Computed values

Crystal & Space group & Case & lab value & Method & Remark & Result \\
\hline
NbRu2Al & Fm-3m & +1% biaxial strain in the (001) plane & - & HSE06 & doubtful & calculated E_gap 0.3 eV \\
AlB4N5 & I-4m2 & +2% axial strain along [110] at fixed cross-section & - & GW (G0W0 from r2SCAN) & - & calculated E_gap 4.7 eV \\
Mg2RuIn & P63/mmc & - & - & vdW-DF2 & - & calculated E_gap 0.0 eV \\
CaWO4 & I41/a & -0.75% biaxial strain in the (001) plane & unstrained CaWO4 (I41/a): volume = 13.03 Å³/atom (diffraction) & LDA & - & volume per atom 12 Å³/atom \\
delta-GaSe & P63mc & -2% uniaxial strain along [11-20] & GaSe (P63mc): band gap = 3.5 eV (film, 1 layer, 77 K, scanning tunnelling spectroscopy) & GW (G0W0 from PBEsol) & - & calculated E_gap 1.9 eV \\
AgCuAl2Se4 & I-42m & - & - & PBEsol & - & lowest optical phonon frequency at Γ (imaginary shown as negative) 51.14 cm-1 \\
Ta3Rh5 & Cmmm & - & - & r²SCAN & - & a 7.562 Å; cell length b 8.120 Å; unit-cell parameter c 3.960 Å; density ρ 14.44 g/cm³; ⟨d_NN⟩ 2.671 Å; average distance from Rh to its 12 nearest neighbors 2.782 Å \\
ScZrIr2 & Cmmm & - & - & HSE06 & doubtful: it includes the strain energy of another functional's geometry & ΔH_f -1.1 eV per atom \\
TiSn3Te8 & P2/m & - & - & rVV10 & - & mean density of states in a window of roughly ±0.4 eV centred on E_F 0.636 states/eV per atom; isotropic shear modulus μ (Hill approximation) 12.58 GPa; Hill-averaged Young's modulus 33.88 GPa; highest Gamma-point phonon wavenumber of the calculated cell 207.9 cm-1; Poisson's ratio (Voigt–Reuss–Hill average) 0.346 \\
alpha-MgCl2 & - & [1-100], [11-20] shear strain component = +3.6% & unstrained MgCl2 (R-3m): band gap = 9.2 eV & PBEsol+D3 & - & calculated E_g (direct) 5.419 eV \\
Sc2PdAg & Fm-3m & - & - & HSE06 & - & calculated E_gap 0.0 eV \\
Mg4S3Te & R3m & - & - & PET-OMAD-S (machine-learned potential) & - & bulk modulus B 47 GPa \\
zircon-type LuVO4 & - & +2% axial strain along [110] at fixed cross-section & unstrained LuVO4 (I41/amd): band gap = 3.8 eV (single crystal) & HSE06 & - & calculated E_gap 4.5 eV \\
Nb4CN3 & Cmm2 & - & - & PET-OMat-S (machine-learned potential) & without LO-TO splitting & highest Γ-point phonon frequency 631 cm-1 \\
M'-LuTaO4 & - & - & electronic permittivity = 4.18 (M'-type fergusonite, P2/a, ceramic, 300 K, infrared reflectivity fit) & PBEsol & - & lowest optical phonon frequency at Γ (imaginary shown as negative) 99.46 cm-1; direction-averaged optical dielectric constant 4.807; isotropically averaged refractive index n(λ → ∞) 2.192 \\
AcCuSeO6 & P312 & - & - & r2SCANh & - & maximum atom-resolved spin moment 0.992 μ_B \\